First-principles data

* holmium orthoferrite (HoFeO3): r2SCAN+D3 (remark: 4f moments left out) Fe spin magnetic moment m_s 3.79 μ_B [observed: ordered moment = 4.6 μB (for Fe, 43 K)]
* NdFeO3 [Pnma]: B3LYP (remark: 4f moments left out) Fe spin magnetic moment m_s 3.92 μ_B [observed: ordered moment = 4.57 μB (for Fe, 43 K)]
* brownmillerite Ca2Fe2O5: r2SCAN+rVV10 Fe spin magnetic moment m_s 3.73 μ_B [observed: ordered moment = 4.5 μB (for Fe, 4.2 K)]
* Fe4O5 [Cmcm, orthorhombic]: optB88-vdW Fe spin magnetic moment m_s 3.39 μ_B, O spin magnetic moment m_s 0.15 μ_B
* orthorhombic CuFe2S3: OFR2 Fe spin magnetic moment m_s 2.87 μ_B [observed: ordered moment = 3.2 μB (for Fe, roughly)]
* Fe2As [P4/nmm, tetragonal]: BEEF-vdW Fe spin magnetic moment m_s 2.64 μ_B [observed: ordered moment = 2.05 μB (Cu2Sb type, for Fe, site M(II))]
* FeCr2O4 [Fd-3m]: rVV10 Fe spin magnetic moment m_s 3.07 μ_B, Cr spin magnetic moment m_s 2.32 μ_B
* DyFeO3 [Pnma]: PBE+D3 (remark: 4f moments left out) Fe spin magnetic moment m_s 3.51 μ_B
* inverse Heusler Fe2CoSi [F-43m, cubic]: revTPSS Fe spin magnetic moment m_s 2.65 μ_B, Co spin magnetic moment m_s 1.08 μ_B
* Fe3Si [Fm-3m, cubic]: PBE+D3 Fe spin magnetic moment m_s 2.48 μ_B [observed: ordered moment = 2.2 μB (DO3, for Fe, Fe [B] site, 8 Fe neighbours)]
* PbFeO(BO3) [Pnma, orthorhombic]: AM05 Fe spin magnetic moment m_s 3.40 μ_B
* bcc Fe: B3LYP Fe spin magnetic moment m_s 2.96 μ_B [observed: ordered moment = 2.2 μB (bcc, for Fe, 0 K, neutron diffraction)]
* B20 FeGe [P213]: BLYP Fe spin magnetic moment m_s 1.21 μ_B [observed: ordered moment = 1 μB (for Fe)]
* α-Fe2O3 [R-3c]: rev-vdW-DF2 Fe spin magnetic moment m_s 3.24 μ_B [observed: ordered moment = 5 μB (α, corundum, for Fe, approximate, neutron diffraction)]
* Fe2MnSi [Fm-3m, cubic]: revTPSS Fe spin magnetic moment m_s 0.61 μ_B, Mn spin magnetic moment m_s 2.42 μ_B [observed: ordered moment = 2.3 μB (L2_1 full Heusler, for Mn, neutron diffraction)]
* Fe3Al2Si3O12 [Ia-3d]: HSE Fe spin magnetic moment m_s 3.58 μ_B